MgSi30As34 [C2/m]
functional: r2SCAN+rVV10
density: 3.86 g/cc
energy relative to competing phases: 39 meV per atom
cohesive energy per atom: 3.94 eV/atom

InAlCl4 [P21/c]
functional: r2SCAN meta-GGA
average volume per atom: 29.9 Å³/atom
measured: InAlCl4 (Pnma): volume 29.78 Å³/atom (298 K, diffraction)

Be3ZnKAsTe3(11-21) [P3m1]
functional: r2SCAN meta-GGA
specific surface energy: 0.39 J/m2

Ta7RhGd8O32 [P1]
functional: HSE06 hybrid DFT
theoretical band-gap energy: 1.70 eV

HgV2TeO8 [P21/c]
functional: HSE06 hybrid DFT
theoretical minimum direct band gap: 3.58 eV

W4PtZn3O16 [P-1]
functional: r2SCAN+U
G: 48 GPa
elastic modulus: 127 GPa

CsXe34I(11-22) [P-6m2]
functional: r2SCAN+rVV10
specific surface energy: 0.08 J/m2

KCuCO3 [Ibca]
functional: r2SCAN meta-GGA
average volume per atom: 13.4 Å³/atom

Hg3B2F12 [P6_3]
functional: HSE06+D3
heat of formation: -2.20 eV/atom

Zn2GeO4 [P4122]
functional: G0W0@r2SCAN (with r2SCAN's spin-orbit coupling added)
theoretical smallest direct gap from G0W0 with spin-orbit coupling: 4.37 eV
theoretical ΔE_g (direct minus fundamental, SOC-corrected G0W0): 0.04 eV

ScHfN2 [I41/amd]
functional: r2SCAN meta-GGA
heat of formation: -2.12 eV/atom

PtK3O4(1 1 0) [Pnnm]
functional: r2SCAN meta-GGA
remark: perhaps lowered by a distortion
specific surface energy: 0.43 J/m2